Calculated properties

HSE06 hybrid DFT run on Fr₂CuAgS₃O [Cm] finished: theoretical band gap = 1.93 eV
HSE06 hybrid DFT run on Rb3I2ClF6 [C2/m] finished: theoretical band gap = 3.82 eV
HSE06 hybrid DFT run on TiMo₂TaSi₄ [Pmm2], uniaxially strained by -3% along [010] finished: theoretical band gap = 0.00 eV
r2SCAN meta-GGA run on IGZO (InGaZnO₄) [R3m], under 5 GPa finished: lattice constant a = 3.283 Å, lattice constant c = 25.53 Å, density = 6.564 g/cm³, mean distance to the nearest neighbour = 1.963 Å, shortest distance from O to its first shell of neighbours = 1.895 Å, longest distance from O to its first shell of neighbours = 2.175 Å [lab value: InGaZnO4 (R-3m): density 6.1 g/cm³ (single crystal, epitaxial film, X-ray reflectivity)]
DFT (PBEsol) run on CuIn₄AlSe₈ [P4̄2m] finished: lowest optical phonon at the zone centre (negative if imaginary) = 39.94 cm⁻¹, mean lattice thermal conductivity at 300 K = 2.749 W/(m K), lattice thermal conductivity across the c axis at 300 K = 2.842 W/(m K), lattice thermal conductivity along the c axis at 300 K = 2.562 W/(m K), mean lattice thermal conductivity at 300 K with a single isotope of each element = 2.771 W/(m K)
DFT (PBEsol) run on Ga₃Al₂Sb₅ [R3m] (remark: doubtful: two programs disagree under PBEsol) finished: lattice thermal conductivity along the c axis at 300 K = 25.60 W/(m K)
r2SCAN+SOC run on Zr₂Nb₄C₃ [P3̄m1], keeping the Ti₂Nb₄C₃ lattice finished: theoretical band gap = 0.00 eV
HSE06 hybrid DFT run on RbCsSc2Se4 [P-6m2], on the lattice of RbCsSc2S4 finished: theoretical smallest direct gap = 3.021 eV
HSE06 hybrid DFT run on LuAl₂Si₂ [P3̄m1] (remark: without LO-TO splitting) finished: top optical phonon = 391 cm⁻¹
optB86b-vdW run on WRh₃ [I4/mmm], under 5 GPa finished: density of states within about 0.2 eV of the Fermi level = 1.042 states/eV per atom, mean Fermi velocity = 3.301 10⁵ m/s
SOGGA11 run on Na₃Cu₂AuC₆ [C2/m] finished: energy of formation = 0.35 eV per atom
DFT (PBEsol) run on CaRhSi₃ [I4mm] finished: density of states within about 0.2 eV of the Fermi level = 0.375 states/eV per atom, shear modulus (Hill average) = 41.83 GPa, Young's modulus (Hill average) = 111.6 GPa, elastic constant C11 = 143.6 GPa, elastic constant C12 = 85.09 GPa, elastic constant C13 = 93.12 GPa
HSE06 hybrid DFT run on Sr₂CaRuO₆ [I4/m] finished: largest spin moment on one atom = 1.190 μB
AM05 run on strontium orthostannate (Sr₂SnO₄) [Cmce], under 2.5 GPa finished: volume = 14.6 Å³ per atom
HSE06 hybrid DFT run on Ta8In [I4/mmm], on the lattice of Ta8Al finished: density of states within about 0.2 eV of the Fermi level = 0.762 states/eV per atom
HSE06 hybrid DFT run on ZrZnGa₂ [P4/mmm] finished: elastic Debye temperature = 406.9 K
SG4 run on In₄NAs₃ [Cm] finished: volume = 24.4 Å³ per atom
PBEsol+DMFT run on Y₂CrN [R3̄m], biaxially strained by -1.5% in the (0001) plane finished: theoretical band gap = 0.00 eV
DFT (PBEsol) run on Ga₃AlP₃Sb [Cm] finished: volume = 22.1 Å³ per atom
rVV10 run on C2ZnN2S2 [P21/c] finished: theoretical smallest direct gap = 2.924 eV
r2SCAN+D3(BJ) run on tantalum disulfide (TaS₂) [R3̄m] finished: volume = 19.7 Å³ per atom [lab value: TaS2 (Fmm2): volume 35.06 Å³/atom (diffraction)]
HSE06 hybrid DFT run on Ga₂Al₃As₂Sb₃ [R3m], under 1.5 GPa finished: volume = 26.0 Å³ per atom
SevenNet-l3i5 (machine-learned potential) run on MgScCu₄ [F4̄3m], +2% strain along [111], no Poisson relaxation finished: energy relative to the unstrained cell = 2.895 meV/atom, uniaxial stress, positive in tension = 3.095 GPa
BEEF-vdW run on Sc2TeS [R3m] finished: lowest optical phonon at the zone centre (negative if imaginary) = 135.7 cm⁻¹
HSE06 hybrid DFT run on rock-salt CdS [Fm-3m], -0.5% uniaxial strain along [111] finished: theoretical smallest direct gap = 2.567 eV [lab value: unstrained CdS (P63mc): band gap 2.58 eV (at 1.3 K)]
AM05 run on CaYAg₂Ga₄ [Amm2] finished: theoretical band gap = 0.00 eV
PET-MAD-S 1.6+D3(BJ) (machine-learned potential) run on Ca2Al2Se5 [P-3m1] finished: energy of formation = -1.55 eV per atom
GAM run on Sc₂AlN₃ [I4/mmm], uniaxially strained by +0.75% along [001] finished: volume = 10.8 Å³ per atom
SG4 run on YSO [Cmce] (remark: doubtful) finished: mean electron mass = 0.51 electron masses
PET-OMat-S (machine-learned potential) run on NbVPd₈ [Cmmm] finished: volume = 15.4 Å³ per atom
r2SCAN meta-GGA run on Ni₃Sn [P6₃/mmc], biaxially strained by -1.6% in the (101̄0) plane finished: lattice constant c = 4.141 Å, density = 9.944 g/cm³, mean distance to the nearest neighbour = 2.514 Å, shortest distance from Sn to its first shell of neighbours = 2.582 Å, longest distance from Sn to its first shell of neighbours = 2.643 Å, strain normal to the (10-10) plane = 1.427 % [lab value: unstrained Ni3Sn (hexagonal, P63/mmc): a = 5.286, c = 4.249 Å]
optB88-vdW run on SbNTe [P21/c] (remark: doubtful: the cell isn't fully relaxed) finished: volume = 34.6 Å³ per atom